DFT results

formula, symmetry, case, theory, volume [Å³/atom], expt.
trigonal SnZn2Fe3, P-3m1, -, PET-OMat-S (machine-learned potential), 14, -
Ba2ZrSnS6, Pmn21, -, r2SCAN meta-GGA, 26, -
cubic GaCu3, Pm-3m, -, HISS, 12, -
tetragonal Al8Pd, I4/mmm, -, DFT (PBEsol), 16, -
tetragonal Ta2La3N5O2, I4/mmm, -, r2SCAN meta-GGA, 14, -
Sr2UNiO6, Fm-3m, -, r2SCAN meta-GGA, 14, -
monoclinic InRbP, C2/m, -, r2SCAN meta-GGA, 29, -
MgCu2O3, Pmmn, +1% uniaxial strain along [100], DFT (PBEsol), 10, unstrained MgCu2O3 (Pmmn): volume = 9.94 Å³/atom (diffraction)
NbPtSSe3, P3m1, -, r2SCAN+D3(BJ), 21, -
Fe6CoPt2Mn, P4mm, -, SevenNet-0 (machine-learned potential), 12, -
RuO4, C2/c, at 1 GPa, PET-OMat-S+D3(BJ) (machine-learned potential), 15, -
tetragonal Mo8Ti, I4/mmm, -, EAM (force field), 16, -